Computed values

When TiIrO4 [#65] ([001] axis strained uniaxially by +2%) is calculated with MACE-MPA-0 (machine-learned potential), the average volume per atom is 11.1 A^3/atom.

We ran r²SCAN on HfSnGe4Si2O16 [#8] (biaxial ε∥ = -2%, (100) plane) and found that its average volume per atom is 9.4 A^3/atom.

We ran PBE+D3(BJ) on W2Ti2S3Se5 [#156] and found that its average volume per atom is 19.4 A^3/atom.

When Co2Ni2Cu [#160] (biaxial ε∥ = -0.75%, (0001) plane) is calculated with EAM (force field), the average volume per atom is 11.1 A^3/atom.

Experiment gives Na2Ti2Sb2O (I4/mmm) a volume of 20.40 Å³/atom (diffraction). When Na2Ti2Sb2O [#139] is calculated with MACE-MPA-0 (machine-learned potential), the average volume per atom is 20.5 A^3/atom.

We ran LDA on zinc silicon nitride (ZnSiN2) [#187] and found that its average volume per atom is 11.2 A^3/atom.

Measurements on RbI (Fm-3m) at ambient pressure find a volume of 49.47 Å³/atom (diffraction). When rocksalt rubidium iodide (pressurized to 1.5 GPa) is calculated with RPBE, the average volume per atom is 50.1 A^3/atom.

We ran PBE on NiAuSn8 [#21] (biaxial ε∥ = +1%, (001) plane) and found that its average volume per atom is 25.7 A^3/atom.